DFT results

Cu$_2$FCl (space group P4/mmm, No. 123), pressurized to 2 GPa by DFT-PBEsol => (V − V$_0$)/V$_0$ -2.405 %
FePd$_4$ intermetallic (space group R-3m, No. 166) by MACE-MPA-0 (machine-learned potential) (remark: without LO-TO splitting) => highest phonon wavenumber at q = 0 (without LO–TO splitting) 254 1/cm
SnGeO$_4$ (space group P-3m1, No. 164), -2% biaxial strain parallel to (0001) by DFT (LDA) => energy relative to the unstrained structure 12.97 meV per atom, direction-averaged in-plane stress σ$_{ip}$ (positive for tension) -8.888 GPa
tin telluride SnTe (space group P6$_3$/mmc, No. 194) by rev-vdW-DF2 => density of states N(E) averaged over approximately E$_F$ ± 0.2 eV 0.156 states/eV per atom, mean carrier speed at the Fermi energy 5.981 10⁵ m/s, energy difference ΔE with respect to the Cmcm phase 22.34 meV per atom
silver selenide Ag$_3$Se$_2$ (space group P-42$_1$m, No. 113) by PET-OMat-S (machine-learned potential) (remark: without LO-TO splitting) => highest phonon wavenumber at q = 0 (without LO–TO splitting) 167 1/cm
hafnium tin sulfide HfSnS$_4$ (space group P-3m1, No. 164), +1.2% biaxial strain parallel to (0001) by PBE+D3(BJ) => min. optical phonon freq. at Γ (imag. as negative) 26.20 1/cm, ⟨ε$_∞$⟩ 8.197
TiMn2 (space group P63/mmc), +2% biaxial strain in the (0001) plane, other dimensions held by DFT-PBEsol => density of states N(E) averaged over approximately E$_F$ ± 0.4 eV 1.388 states/eV per atom
Fe$_2$PtPdNi$_2$ intermetallic (space group P2/m, No. 10), shear strain of +2.25% between the [001] and [010] directions by DFT-PBE => density of states N(E) averaged over approximately E$_F$ ± 0.2 eV 0.866 states/eV per atom, spin polarization near the Fermi level -57.88 %, largest atomic spin magnetic moment 2.901 μ_B, energy relative to the unstrained structure 1.275 meV per atom, τ$_{shear}$ 1.400 GPa
CdZn5S6 (space group P3m1) by DFT-PBE => volume 21.0 Å3/atom
indium gallium nitride InGaN$_2$ (space group P3m1, No. 156) by HSEsol => calculated E$_g$^dir 1.214 eV; vs measured: In0.5Ga0.5N (alloy, wurtzite, P63mc): band gap 1.75 eV (film, 295 K, optical absorption)
CoNi$_3$GeSi$_3$ (space group Pm, No. 6), (001) plane strained biaxially by +2.4%, remaining dimensions unchanged by DFT (LDA) => mean distance to the closest neighbouring atom 2.282 Å, shortest Si–neighbor distance in the first coordination shell 2.261 Å, longest Si–X distance (X = first-shell neighbor) 2.798 Å
R-phase BiFeO$_3$ by DFT-HSE06 => calculated E$_g$^dir 3.202 eV, largest atomic spin magnetic moment 4.131 μ_B; vs measured: ordered moment 3.8 μB (for Fe, approximate)
lithium tantalum niobium oxide Li$_2$TaNbO$_6$ (space group R-3, No. 148) by TPSS => orientationally averaged effective hole mass (harmonic average) 1.686 m_e
Ga$_3$Al$_3$N$_5$Sb (space group P3m1, No. 156) by DFT-PBE => density of states N(E) averaged over approximately E$_F$ ± 0.4 eV 0.107 states/eV per atom
indium gallium oxide InGaO$_3$ (space group R32, No. 155), (0001) plane strained biaxially by +1%, remaining dimensions unchanged by DFT-PBEsol => mean distance to the closest neighbouring atom 2.046 Å, shortest O–neighbor distance in the first coordination shell 1.998 Å, longest O–X distance (X = first-shell neighbor) 2.107 Å
magnesium iodide MgI$_2$ (space group R-3m, No. 166), -1.6% biaxial strain parallel to (0001) by PBE+D3(BJ) => min. optical phonon freq. at Γ (imag. as negative) 65.75 1/cm
cesium gold copper chloride CsAuCuCl$_3$ (space group Ama2, No. 40), -0.8% axial strain in the [100] direction by PET-MAD-S 1.6 (machine-learned potential) => energy relative to the unstrained structure 0.163 meV per atom, stress along the uniaxial loading direction (positive for tension) -0.230 GPa
tantalum chromium nitride TaCrN$_2$ (space group P4/mmm, No. 123), +3% biaxial strain parallel to (001) by DFT (LDA) => density of states N(E) averaged over approximately E$_F$ ± 0.2 eV 0.477 states/eV per atom, mean carrier speed at the Fermi energy 5.873 10⁵ m/s, spin polarization near the Fermi level 4.24 %, largest atomic spin magnetic moment 2.271 μ_B
zirconium titanium oxide ZrTiO$_4$ (space group I-4m2, No. 119), (001) plane strained biaxially by +2%, remaining dimensions unchanged by PBEsol+D3(BJ)-ATM => min. optical phonon freq. at Γ (imag. as negative) -215.3 1/cm, ⟨ε$_∞$⟩ 5.624, directionally averaged long-wavelength refractive index 2.372, birefringence (n$_e$ − n$_o$) -0.138; vs measured: ZrTiO4 (Pbcn): refractive index 2.2 (film, at 500 nm)
zirconium tin oxide ZrSnO$_4$ (space group P-3m1, No. 164) by PET-OMat-S+D3(BJ) (machine-learned potential) => volume 13.8 Å3/atom
mercury gallium telluride HgGaTe$_2$ (space group R-3m, No. 166) by DFT-r2SCAN => mean carrier speed at the Fermi energy 11.64 10⁵ m/s
face-centered cubic Mg by optB88-vdW => density of states N(E) averaged over approximately E$_F$ ± 0.2 eV 0.479 states/eV per atom, Hill shear modulus 17.12 GPa, Young's modulus E in the Hill approximation 44.44 GPa, Poisson's ratio from the Hill-averaged bulk and shear moduli 0.298, polycrystalline longitudinal elastic wave velocity v$_l$ 5.804 km s⁻¹, polycrystalline shear wave velocity 3.112 km s⁻¹; vs measured: Mg (P63/mmc): shear modulus 17 GPa (approximate engineering value), Young's modulus 45 GPa (soft), longitudinal speed of sound 5823 m/s (293 K), transverse speed of sound 3.05 km/s (polycrystal, 295 K); Mg (hcp, P63/mmc): Poisson's ratio 0.29 (polycrystal)
barium zirconium titanium oxide Ba$_2$ZrTiO$_6$ (space group Fm-3m, No. 225), -2% biaxial strain parallel to (001) by DFT-r2SCAN => energy relative to the unstrained structure 12.91 meV per atom, direction-averaged in-plane stress σ$_{ip}$ (positive for tension) -7.848 GPa
LuLaTe6, sheet by DFT-r2SCAN (remark: doubtful) => density of states N(E) averaged over approximately E$_F$ ± 0.2 eV 0.209 states/eV per atom
tantalum oxide Ta$_2$O$_5$ (space group Cmmm, No. 65), +1.2% biaxial strain parallel to (010) by DFT-PBEsol => volume 14.1 Å3/atom; vs measured: unstrained Ta2O5 (Pmmm): volume 12.73 Å³/atom (diffraction)
WTaCo$_6$ intermetallic (space group P-6m2, No. 187) by DFT-PBE => volume 11.7 Å3/atom
TaMnPtAl intermetallic (space group F-43m, No. 216) by SevenNet-0 (machine-learned potential) => bulk modulus 187 GPa
B2 HfOs, +2% biaxial strain parallel to (111) by DFT-PBE => volume 17.7 Å3/atom; vs measured: unstrained HfOs (Pm-3m): volume 16.99 Å³/atom (diffraction)
indium niobium sulfide InNbS$_4$ (space group P-6m2, No. 187), (0001) plane strained biaxially by +2.4%, remaining dimensions unchanged by PBE+D3(BJ) => density of states N(E) averaged over approximately E$_F$ ± 0.2 eV 1.159 states/eV per atom, energy relative to the unstrained structure 11.59 meV per atom, direction-averaged in-plane stress σ$_{ip}$ (positive for tension) 3.430 GPa
Al$_3$AsSb$_2$ (space group P3m1, No. 156), shear strain of +1.5% between the [0001] and [1-100] directions by DFT-PBEsol (remark: without LO-TO splitting) => highest phonon wavenumber at q = 0 (without LO–TO splitting) 354 1/cm
scandium aluminum bismuth oxide Sc$_2$AlBiO$_6$ (space group R3, No. 146), ordered R3 structure with 88% unlike-atom pairs by DFT-PBEsol => formation energy per atom -2.84 eV/atom
MnTiO$_2$Br$_2$, 2D sheet by DFT-PBEsol => calculated electronic band gap 0.00 eV